DFT results

| Crystal | Symmetry | experiment | Theory | Cell volume per atom [Å³ per atom] |
|---|---|---|---|---|
| Zn3Al | C2/m | - | r2SCAN | 14.9 |
| NiGaCm3S7 | #173 | - | r2SCAN | 21.2 |
| Al2O3 | #160 | Al2O3 (R-3c): volume 8.47 Å³/atom (diffraction) | r2SCAN | 9.0 |
| KAgPuSe3 | #63 | - | r2SCAN+rVV10 | 27.0 |
| Ba2Mg3AgGe4 | P-4m2 | - | r2SCAN | 24.4 |
| Mg3Ag4In2 | #164 | - | r2SCAN | 18.9 |
| Cs3Pa2UAs6 | #12 | - | r2SCAN+rVV10 | 32.7 |
| C15H9F9Sn | #2 | - | r2SCAN+rVV10 | 10.8 |
| Sr4Pd | #139 | - | r2SCAN+rVV10 | 45.2 |
| Mg3In2Se6 | #146 | - | r2SCAN+rVV10 | 27.7 |
| TiNbZn | #12 | - | r2SCAN | 16.4 |
| FrZnI3 | #36 | - | r2SCAN+rVV10 | 42.4 |
| Mg15Zn | #187 | - | r2SCAN | 21.9 |
| Hf6PtSe2 | #189 | - | r2SCAN | 19.5 |
| Sc5Mg4Al | #123 | - | r2SCAN | 22.4 |
| Ni3(PO4)2 | #64 | Ni3(PO4)2 (P21/c): volume 10.65 Å³/atom (diffraction) | r2SCAN+U | 9.7 |
| YPSe | #62 | - | r2SCAN | 21.2 |
| FePdAs | #11 | - | r2SCAN | 14.6 |
| LiTlZnBr4 | #11 | - | r2SCAN+rVV10 | 28.5 |
| Ba2NpO3N | #71 | - | r2SCAN | 18.3 |
| Sc4RuCu2Zn | R-3m | - | r2SCAN | 17.2 |
| Rb3KLi2Bi2 | #156 | - | r2SCAN+rVV10 | 38.2 |
| Sr13Pt2 | P-1 | - | r2SCAN | 49.6 |
| Rb3K4AgF8 | #12 | - | r2SCAN | 19.5 |
| Ba2BePuS5 | #36 | - | r2SCAN+rVV10 | 25.3 |
| Zr4Pt2N | Fd-3m | - | r2SCAN | 17.5 |
| Mg8In2Ga3 | #65 | - | r2SCAN | 22.9 |
| MgAu2Zn3 | #71 | - | r2SCAN | 16.9 |
| NpZr3N6 | #148 | - | r2SCAN | 13.4 |
| Rh4CuAl5 | #123 | - | r2SCAN | 13.2 |
| Ca3PtAl3Ge2 | #189 | - | r2SCAN | 20.2 |
| WCr3 | P4/mmm | - | r2SCAN | 13.3 |